Computed values

Formula; Space group; Case; lab value; Method; Remark; Computed E_gap [eV]
Hf2Pt3(001) surface; I4/mmm; 21.8 Å film; -; HSE06; -; 0.00
monoclinic Sr2ScSbO6(010) surface; -; 5.7 Å film; -; HSE06; -; 4.02
Mn4CoAl5(110) surface; P4/mmm; 7.8 Å film; -; r2SCAN; -; 0.00
Ta3W2Ru(101) surface; P4/mmm; 12.1 Å film; -; MS-B86bl; -; 0.00
Sc2SnN; R-3m; -; -; optB88-vdW; -; 0.00
PtPd4; I4/m; (110) surface, 13.0 Å film; -; HSE12s; -; 0.00
Na2Lu2S3O; C2; -; -; r2SCAN; doubtful: the cell's symmetry or starting geometry may have kept it from a lower structure; 2.75
wolframite-type MgMoO4; -; -; MgMoO4 (C2/m): optical gap = 4.97 eV (the energy at which the edge's Urbach tails converge, from 100 to 500 K, by optical absorption, on a single crystal); MS2; -; 2.74
SrSbO2Cl(010) surface; P21/m; 8.3 Å film; -; HSE06; -; 4.24
PtPd4Bi; C2/m; -; -; r2SCAN; -; 0.00
Mg2CdSe2Te(100) surface; Cmc21; 13.0 Å film; -; PBEsol; -; 2.17
Zr8Ga4B3C; R-3m; -; -; HSE06; -; 0.00